First-principles data

Q: What does DFT (r2SCAN) give for rhombohedral LaRbS2 (R-3m) (ε_biax = +2.4% in the (10-10) plane, all other strains zero) (remark: without LO-TO splitting)?
A: The highest optical phonon frequency at Γ is 234 cm⁻¹.

Q: What does DFT (PBEsol) give for rhombohedral Nb2LiKO6 (R32)?
A: The lattice constant a is 5.471 angstrom, the cell parameter along the c axis is 13.74 angstrom, the density ρ is 4.585 g cm⁻³ and the mean nearest-neighbour (NN) spacing is 2.066 angstrom.

Q: What does DFT (r2SCAN) give for orthorhombic Zr2CSi (Pmmn)?
A: The V/N is 16.3 Å3/atom.

Q: What does optB86b-vdW give for monoclinic Pd2Pt2GeSi3 (Pm)?
A: The DOS near EF (about ±0.2 eV) is 0.246 states/eV per atom.

Task: estimate the MACE-MPA-0 (machine-learned potential) result for monoclinic AlGa5P5As (Cm) (-0.5% biaxial strain parallel to (001)).
Answer: strain energy per atom 0.395 meV/atom and mean in-plane stress σ∥ (positive = tensile) -0.617 GPa

Q: What does MACE-MPA-0 (machine-learned potential) give for rhombohedral TiMg2SiO6 (R3) (+3% [0001] uniaxial strain, lateral dimensions fixed)?
A: The lowest Γ-point phonon frequency excluding acoustic modes (imaginary reported as negative) is 199.2 cm⁻¹.

Task: estimate the PBE+U result for B4 zinc oxide (-2% [1-100] uniaxial strain).
Answer: directionally averaged hole effective mass (harmonic mean) 0.622 mₑ
In the lab, unstrained ZnO (wurtzite, P63mc) shows a hole mass of 0.59 m_e.

Q: What does rev-vdW-DF2 give for orthorhombic germanium diselenide (GeSe2) (Fdd2)?
A: The lattice constant a is 12.50 angstrom, the b-axis lattice constant is 23.80 angstrom, the cell parameter along the c axis is 7.085 angstrom, the density ρ is 4.361 g cm⁻³, the mean nearest-neighbour (NN) spacing is 2.393 angstrom and the smallest separation between any germanium atom and another atom is 2.386 angstrom.
Experimentally, GeSe2 (orthorhombic) has a density of 4.345 g/cm³.

Task: estimate the optB88-vdW result for rhombohedral AlCu2Ir (R3m).
Answer: calculated E_gap 0.00 eV

Task: estimate the DFT (PBEsol) result for orthorhombic GaSbSeTe2 (Imm2).
Answer: largest Ga–ligand distance in the first coordination shell 2.998 angstrom

Q: What does PBE+D3 give for monoclinic SnSSe (P2/m) (+1% [001] uniaxial strain)?
A: The lowest Γ-point phonon frequency excluding acoustic modes (imaginary reported as negative) is 64.83 cm⁻¹.

Q: What does r2SCAN+D3(BJ) give for MgCdPI (P3m1) (+0.5% biaxial strain in the (0001) plane)?
A: The strain energy per atom is 0.487 meV/atom and the mean in-plane stress σ∥ (positive = tensile) is 0.521 GPa.

Q: What does DFT (PBEsol) give for orthorhombic CoFe3B2 (Fmm2)?
A: The magnetic moment is 0.93 μB per atom.

Task: estimate the DFT (PBEsol) result for cubic Sn4Cu3O12 (Im-3).
Answer: V/N 11.6 Å3/atom

Task: estimate the PET-OMat-S+D3(BJ) (machine-learned potential) result for cubic boron nitride (BN) (F-43m).
Answer: V/N 5.9 Å3/atom
In the lab, it shows a volume of 5.91 Å³/atom (diffraction).

Task: estimate the DFT (PBEsol) result for rhombohedral Bi2GaIn (R3m) (in the InGaSb2 lattice).
Answer: mean nearest-neighbour (NN) spacing 2.699 angstrom and mean distance d_avg of the 4 nearest atoms from the Bi site 2.741 angstrom

Task: estimate the DFT (r2SCAN) result for B2 FeRh (Pm-3m).
Answer: calculated E_gap 0.00 eV

Task: estimate the DFT-LDA result for SnPt2S6 (P-31m) (-1% biaxial strain in the (0001) plane) (remark: doubtful).
Answer: electron effective mass 0.73 mₑ

Task: estimate the DFT (PBE) result for orthorhombic NiPtCo2Fe2 (Amm2) (-1% biaxial strain parallel to (001)).
Answer: V/N 12.1 Å3/atom

Task: estimate the DFT (PBE) result for Al2SbAs (P-4m2).
Answer: V/N 26.7 Å3/atom

Task: estimate the SevenNet-0 (machine-learned potential) result for tetragonal VCuCsN2 (P-4m2).
Answer: lowest Γ-point phonon frequency excluding acoustic modes (imaginary reported as negative) -110.2 cm⁻¹

Q: What does DFT (PBEsol) give for Sr3AlNbO7 (I4mm) (-0.5% biaxial strain in the (001) plane)?
A: The ε⊥ (normal to the (001) plane) is 0.527 %.

Q: What does DFT (PBEsol) give for vacancy-ordered double perovskite rubidium hexaiodopalladate (+3% [111] uniaxial strain, lateral dimensions fixed)?
A: The mean nearest-neighbour (NN) spacing is 2.955 angstrom, the shortest Rb–X distance (X in the first shell) is 3.906 angstrom and the largest Rb–ligand distance in the first coordination shell is 3.996 angstrom.

Q: What does PET-OMat-S (machine-learned potential) give for rhombohedral NbTaCN (R3m)?
A: The V/N is 11.2 Å3/atom.

Q: What does PET-OMat-S (machine-learned potential) give for monoclinic Hg4K3CsSb4 (P2/m) (+4.5% [100] uniaxial strain)?
A: The strain energy per atom is 10.90 meV/atom and the applied uniaxial stress (σ > 0 for tension) is 1.973 GPa.

Task: estimate the PET-OMAD-S+D3(BJ) (machine-learned potential) result for InGa2Sb3 (P3m1).
Answer: V/N 29.4 Å3/atom

Q: What does DFT (r2SCAN) give for rhombohedral Ga2In2AsSb3 (R3m)?
A: The formation energy is -0.22 eV per atom.

Task: estimate the DFT (PBEsol) result for hexagonal Re2Hf (P6_3/mmc) (-0.75% biaxial strain parallel to (0001)).
Answer: DOS near EF (about ±0.4 eV) 0.841 states/eV per atom, strain energy per atom 2.569 meV/atom and mean in-plane stress σ∥ (positive = tensile) -3.353 GPa

Task: estimate the MACE-MPA-0+D3(BJ) (machine-learned potential) result for tetragonal RbCs2I3 (I4/mmm).
Answer: V/N 53.3 Å3/atom

Task: estimate the SevenNet-0 (machine-learned potential) result for orthorhombic Fe2PtCo (Pmmm).
Answer: Hill shear modulus 51.44 GPa, Hill Young's modulus EH 138.2 GPa, Poisson's ratio νH in the Hill approximation 0.344, longitudinal acoustic velocity (polycrystalline average) 4.182 km s⁻¹, isotropic aggregate VS 2.041 km s⁻¹ and Debye temperature (elastic) 295.8 K

Task: estimate the DFT (PBEsol) result for orthorhombic Ti3HfO8 (C222) (-1% biaxial strain parallel to (001)).
Answer: strain energy per atom 1.717 meV/atom and mean in-plane stress σ∥ (positive = tensile) -2.084 GPa

Q: What does PBE0 give for monoclinic lanthanum tantalate (LaTaO4) (P2/c) (+0.5% [001] uniaxial strain)?
A: The calculated smallest direct gap is 6.577 eV.